First-principles data

formula  space group  system  theory  remark  cell volume per atom [A^3/atom]  experiment
FeRbTe₂  No. 15  -  PBE  -  36.3  -
L21 InCu₂Tm  -  -  PET-OMat-S (machine-learned potential)  -  17.7  volume 17.25 Å³/atom (diffraction)
Nb₂Hf  No. 227  -  r2SCAN  -  19.7  -
Al₄Ni₂CoRu  No. 166  (0001) biaxial strain, ε = +0.8%  PBE  -  12.6  -
BiRuZr  No. 189  at 4 GPa  PET-OMat-S (machine-learned potential)  -  19.9  -
InNi₂Sb  No. 4  at 6 GPa  MACE-MPA-0 (machine-learned potential)  -  15.8  -
rutile GeO2  P42/mnm  +1.5% uniaxial strain along [001]  rigid-ion Morse (force field)  -  9.5  unstrained GeO2 (P42/mnm): volume 9.23 Å³/atom (diffraction)
InScLu₂N₄  No. 119  -  MACE-MPA-0 (machine-learned potential)  -  12.6  -
calcite-type vanadium(III) borate  -  -  CHGNet 0.3.0 (machine-learned potential)  -  9.4  volume 8.64 Å³/atom (diffraction)
zirconium nitride fluoride  No. 216  -  PBE+U  -  11.8  -
AlIn₂N₃  No. 156  -  SevenNet-0+D3(BJ) (machine-learned potential)  -  13.9  -
NaMoS3  Pm-3m  at 3 GPa  LDA  -  19.7  -
AlGa₂N₃  No. 186  -  r2SCAN  -  11.1  -
Ti₂ZrHfO₈  No. 6  -  MACE-MPA-0+D3(BJ) (machine-learned potential)  -  11.6  -
TiZrSr₂O₆  No. 38  -  PBEsol  -  13.2  -
TiV2AlC2  P63/mmc  -  PBE  -  11.5  -
Hf₃SrBa₂O₉  No. 65  -  r2SCAN  -  14.4  -
ordered In₀.₅Ga₀.₅P  No. 26  Pm atomic arrangement with 67% mixed pairs  SevenNet-0+D3(BJ) (machine-learned potential)  -  22.6  -
Ti₃WC₄  No. 166  (0001) biaxial strain, ε = +2%  PBEsol  -  10.2  -
Hf2Ta3C5  R-3m  -  PET-MAD-S 1.6 (machine-learned potential)  -  11.6  -
Fe₂BiTiO₆  No. 146  -  PET-OMat-S (machine-learned potential)  not the ground state  12.2  -
alpha-cristobalite gallium(III) phosphate  -  [010] axis strained uniaxially by +0.8%  SevenNet-0 (machine-learned potential)  -  15.2  unstrained GaPO4 (C2221): volume 13.89 Å³/atom (diffraction)
Ca2SnGeF8  P4mm  -  rVV10  -  14.4  -
Ge2STe  P4/mmm  at 1.5 GPa  PBE  -  23.2  -
NaLiO  No. 129  -  PBEsol  -  10.1  -
vacancy-ordered double perovskite rubidium hexachlorotellurate(IV)  -  -  TPSS  -  33.9  volume 29.66 Å³/atom (diffraction)
HfWSe₄  No. 187  -  PBE+D3(BJ)  -  21.9  -
ordered Ga₀.₇₅Al₀.₂₅P  No. 156  -  PET-OMat-S (machine-learned potential)  -  20.9  -
HfTi3O8  Cmmm  -0.75% uniaxial strain along [010]  PBE  -  11.1  -
Sn₂Zn₃Pt₃  No. 6  [010] axis strained uniaxially by -0.8%  PBE  -  19.0  -
ordered SnS₀.₂₅Se₀.₇₅  No. 123  -  r2SCAN  -  26.6  -
wurtzite copper monochloride  -  [1-100] axis strained uniaxially by +2%  PBE+D3(BJ)  -  19.4  unstrained CuCl (P63mc): volume 21.25 Å³/atom (diffraction)